First-principles data

When a (100) slab of intermetallic Ti2Mo3 (about 13 Å thick ({211} on the underlying cubic axes)) is calculated with DFT (PBEsol), the density of states within about 0.2 eV of the Fermi level is 1.159 states/eV per atom.

We ran RPBE+D3 on a (10-10)-oriented surface of wurtzite gallium mononitride (P63mc) (5.6 Å film) and found that its computed smallest direct gap is 1.922 eV. Experimentally, bulk GaN (hexagonal, P63mc) has a band gap of 3.4 eV.

We ran DFT (PBEsol) on intermetallic ReNi2In (Fm-3m) and found that its density of states within about 0.4 eV of the Fermi level is 1.173 states/eV per atom, its spin polarisation near the Fermi level is 5.64 % and its largest spin moment on one atom is 0.889 μB.

When the (001) surface of rock-salt TiN (Fm-3m) (10.5 Å film) is calculated with DFT-LDA, the density of states within about 0.2 eV of the Fermi level is 0.403 states/eV per atom.

We ran MACE-MPA-0 (machine-learned potential) on a (010)-oriented surface of ordered Hf0.25Ti0.75N (C2/m) (7.6 Å film) and found that its surface energy is 2.54 J/m2.

When the (100) surface of α-cristobalite GeO2 (P41212) (5.0 Å film) is calculated with PBEsol+D3(BJ) (remark: doubtful: it includes the strain energy of another functional's geometry), the surface energy is 0.58 J/m2.

When a sheet of WMoSe4 (Pmmn) (2 layers) is calculated with HSEsol, the computed smallest direct gap is 1.857 eV. When bulk WMoSe4 (alloy, P63/mmc) is measured, the smallest direct gap is 1.56 eV (optical absorption at room temperature).

When Mo3Sb7 (Im-3m) is calculated with DFT (PBE) (remark: doubtful: the average over energy may be far from the value at the Fermi level itself, and can even change the other way), the density of states within about 0.4 eV of the Fermi level is 0.708 states/eV per atom.

We ran DFT (PBE) on a (010)-oriented surface of MnP-type chromium(III) phosphide (4.5 Å film) (remark: doubtful) and found that its work function is 4.66 eV.

When a 2D sheet of ordered W0.5Mo0.5S2 (Pm) (2 layers) is calculated with HSE06@PBE, the computed smallest direct gap is 2.229 eV. As measured, bulk W0.5Mo0.5S2 (alloy, 2H, P63/mmc) has a smallest direct gap of 1.94 eV (80 K, reflectance spectroscopy).

When wurtzite HgS (P63mc) is calculated with PBE0, the computed widest gap near the Fermi level is 1.386 eV and the computed gap between filled and empty levels is 1.386 eV. In the lab, HgS (P3121) shows a band gap of 2.0 eV (red form).

We ran DFT (PBEsol) on the (010) surface of Hf2TiC3 (Immm) (9.0 Å film) and found that its surface energy is 1.89 J/m2.

When the neutral In vacancy (site 4 of 5) in AlAs4In5P2 (Pm) (24-atom cell, from the pure elements) is calculated with PET-OMAD-S+D3(BJ) (machine-learned potential), the defect formation energy is 3.43 eV.

We ran DFT (PBE) on As substituting for Si (next to 2 Ge, 1 Si and 1 Sn) in Sn2Ge3Si3 (Cm) (16.7% As) and found that its lattice constant a is 13.78 Å, its lattice constant b is 4.146 Å, its lattice constant c is 7.322 Å, its mean distance from the doped site to its 4 nearest neighbours is 2.630 Å and its change in volume per atom is 1.905 %.

When a Cd atom occupying an In lattice site in ordered Sc0.75In0.25N (P4/mmm) (1 in 4) is calculated with MACE-MPA-0 (machine-learned potential), the substitution energy is 0.95 eV.

When ordered Ge0.25Si0.75O2 (Pmmm) is calculated with DFT (PBEsol), the lattice constant a is 2.734 Å, the lattice constant b is 6.004 Å and the lattice constant c is 6.032 Å.